DFT results

* ZnCdMg2O4 [#123], -0.5% isotropic strain within the (100) plane: PBE computed energy band gap 0.15 eV
* Sr2HfZrO6 [Fm-3m]: B3LYP computed energy band gap 5.46 eV
* BiRb3Cl6 [#225], in the Cs3BiCl6 lattice: r2SCAN computed energy band gap 4.43 eV
* InGaAl2N4 [P-42m], +2% uniaxial strain along [100]: revPBE+D3(BJ) computed energy band gap 1.74 eV
* BiHg2 [#227]: PBE+D3(BJ) computed energy band gap 0.00 eV
* zinc-blende SiSn: HSEsol computed energy band gap 1.04 eV
* Ga4Cr [#12], +1% isotropic strain within the (001) plane: PBE computed energy band gap 0.00 eV
* WMo3C4 [Pmm2], +1.6% biaxial strain in the (001) plane: r2SCAN computed energy band gap 0.00 eV
* cubic TiLaO3, at a pressure of 3 GPa: LDA computed energy band gap 0.00 eV; vs experiment: TiLaO3 (phase not stated) at ambient pressure: band gap = 0.2 eV (antiferromagnetic insulating state, below 125 K)
* Ti2ZrPb3O9 [#35], at a pressure of 5 GPa: HSE06 computed energy band gap 3.40 eV
* 3R-NbS2, +1.5% [0001]/[11-20] shear strain: vdW-DF-cx computed energy band gap 0.00 eV; vs experiment: unstrained NbS2 (2H, P63/mmc): band gap = 0 eV (a metal, no gap)
* GaIn3Se2S2 [#156], -3% biaxial (0001) strain at constant perpendicular cell length: PBEsol+D3(BJ) computed energy band gap 0.94 eV
* clinopyroxene MgGeO3 [C2/c]: r2SCAN computed energy band gap 3.28 eV; vs experiment: MgGeO3 (Pbca): optical gap = 5.68 eV (polycrystal, 295 K, diffuse reflectance)
* MnSbO3 [#160], -3% biaxial (0001) strain at constant perpendicular cell length: RPBE computed energy band gap 0.00 eV
* ScInN2 [#8], in the InGaN2 lattice: r2SCAN0 computed energy band gap 3.95 eV
* Mg2TiSiO6 [R3]: PBE computed energy band gap 3.36 eV